Simulation summary

With DFT (LDA), we obtain for the (0001) surface of Co2Ni [P-3m1] (18.0 Å film) an electronic DOS in a window of about ±0.2 eV centered on the Fermi energy of 1.097 states/eV per atom, a degree of spin polarisation around EF of -71.22 % and a maximum site-projected spin moment of 1.771 μB.
Calculations on the (010) surface of tantala (Ta2O5) [Cmmm] (19.5 Å film) with DFT (PBEsol) yield an EA of 4.71 eV. In experiments on Ta2O5 (phase not stated), the electron affinity is 3.3 eV.
Calculations on the (11-20) surface of GaAlAsSb [R3m] (4.2 Å film) with DFT (LDA) yield an IP of 5.29 eV.
Calculations on a nanosheet of 1T-platinum diselenide [P-3m1] (2 layers) with DFT (LDA) yield an EA of 4.89 eV.
With DFT (PBEsol), we obtain for a (110) thin film of cobalt aluminide (CoAl) (about 10 Å thick, with Pt for the outermost Al) an electronic DOS in a window of about ±0.2 eV centered on the Fermi energy of 0.978 states/eV per atom, a degree of spin polarisation around EF of -46.15 % and a maximum site-projected spin moment of 1.368 μB.
With vdW-DF2, we obtain for the neutral Si vacancy (VSi) (next to 3 Pt, 5 Re and 1 Ru) in Re2RuPtSi2 [Pmn2_1] (24-atom cell) an electronic DOS in a window of about ±0.4 eV centered on the Fermi energy of 0.584 states/eV per atom.
With DFT (PBEsol), we obtain for the (100) surface of Al5As2Sb3 [I-4m2] (8.5 Å film) an EA of 4.27 eV.
Calculations on CaZn2As2 [P-3m1] with revPBE+D3(BJ) yield a formation energy from the elements of -0.62 eV/atom.
With DFT (PBE), we obtain for a Bi substitutional on S (BiS) in molybdenite (molybdenum disulphide) [P6_3/mmc] (under +3.6% of biaxial strain in the (0001) plane, 1 in 16) (remark: doubtful: the moment doesn't fit the electron count, so bands are partly filled on this k-mesh) a M_tot per cell of 0.813 μB and a maximum site-projected spin moment of 0.166 μB.
Calculations on Sc2TaNbO8 [P2] with DFT (PBEsol) yield a mean Sc–neighbor distance (6 nearest neighbors) of 2.106 angstrom.
With rSCAN, we obtain for the (001) surface of ε-FeSi [P213] (11.1 Å film) (remark: doubtful) a calculated Eg of 0.00 eV. As measured, bulk FeSi (P213) has a band gap of 0.04 eV (approximate value, correlation-induced gap).
Calculations on the (11-20) surface of GaBSb2 [P3m1] (6.0 Å film) with optB88-vdW yield a vacuum work function of 4.27 eV.
Calculations on Bi substituting for Sn in ε-Cu3Sn [Pmmn] (25% Bi) with DFT (r2SCAN) yield an electronic DOS in a window of about ±0.4 eV centered on the Fermi energy of 0.241 states/eV per atom.
Calculations on CdZn2Se3 [P3m1] with DFT (PBE) yield a calculated largest gap near EF of 0.712 eV and a calculated energy gap between occupied and unoccupied states of 0.712 eV.
With DFT (LDA), we obtain for Rb2SnI6 [Fm-3m] a mean atomic volume of 38.0 Å³/atom. As measured, it has a volume of 43.36 Å³/atom (diffraction).
With DFT (r2SCAN), we obtain for the (11-20) surface of AlGa2As3 [P3m1] (6.0 Å film) a calculated Eg of 0.57 eV.
With DFT (r2SCAN), we obtain for Ba2Sr2MoRuO8 [Amm2] (remark: doubtful: it includes the strain energy of another functional's geometry) a formation energy from the elements of -2.56 eV/atom.
With DFT (LDA), we obtain for the (110) surface of Sn4Ge3 [C2/m] (8.0 Å film) a vacuum work function of 4.33 eV.
Calculations on neutral antisite Sb on the Te sublattice (SbTe) in SbTe2 [P-3m1] (27-atom cell) with DFT (PBEsol) yield an electronic DOS in a window of about ±0.4 eV centered on the Fermi energy of 0.539 states/eV per atom.
Calculations on the (110) surface of Ga2SeS [Pmn21] (10.4 Å film) with DFT (r2SCAN) yield a mean distance to the closest neighbouring atom of 2.330 angstrom, a film thickness t from the outermost nuclear positions of 9.897 angstrom and a minimum distance between any two atoms of 2.202 angstrom.
Calculations on rock-salt titanium nitride [Fm-3m] with DFT (PBE) yield an electronic DOS in a window of about ±0.4 eV centered on the Fermi energy of 0.431 states/eV per atom and a highest Gamma-point phonon wavenumber of the calculated cell of 545.0 1/cm.
Calculations on the (11-20) surface of GaAl4P3Sb2 [R3m] (8.1 Å film) with DFT (PBEsol) yield a mean distance to the closest neighbouring atom of 2.434 angstrom, a film thickness t from the outermost nuclear positions of 7.376 angstrom and a minimum distance between any two atoms of 2.324 angstrom.
Calculations on Cd2SSe [Cm] with PBEsol0 yield a calculated Eg of 1.92 eV.
With optB88-vdW, we obtain for the (110) surface of rock-salt TaC [Fm-3m] (7.9 Å film) a vacuum work function of 4.36 eV. Experiment gives TaC (Fm-3m) a work function of 3.7 eV (in vacuum, approximate).
With PET-MAD-S 1.6 (machine-learned potential), we obtain for Ru2Ir2CuAl3 [I-4m2] a bulk modulus B0 of 216 GPa.
With DFT (r2SCAN), we obtain for Sr3ZrTi2O9 [Cmmm] a formation energy from the elements of -3.52 eV/atom.
Calculations on the (110) surface of PtAl [P4/mmm] (9.0 Å film) with DFT (LDA) (remark: doubtful: it includes the strain energy of another functional's geometry) yield a γ_surf of 1.30 J m-2.
With DFT (LDA), we obtain for the (100) surface of Zr2Zn [I4/mmm] (8.2 Å film) (remark: doubtful: it includes the strain energy of another functional's geometry) a γ_surf of 1.98 J m-2.
With DFT (LDA), we obtain for the (10-10) surface of Be2Cr [P63/mmc] (7.3 Å film) (remark: doubtful) a vacuum work function of 4.89 eV.
With DFT (PBEsol), we obtain for the (110) surface of GeSiO4 [I41md] (6.5 Å film) a mean distance to the closest neighbouring atom of 1.773 angstrom, a film thickness t from the outermost nuclear positions of 6.217 angstrom and a minimum distance between any two atoms of 1.711 angstrom.
Calculations on the (010) surface of PtPd3Ni2Si3 [Amm2] (21.2 Å film) with DFT (PBE) yield a vacuum work function of 4.55 eV.
Calculations on a sheet of NbSnS2Se2 [P2/m] (2 layers) with DFT (LDA) yield a vacuum work function of 5.79 eV.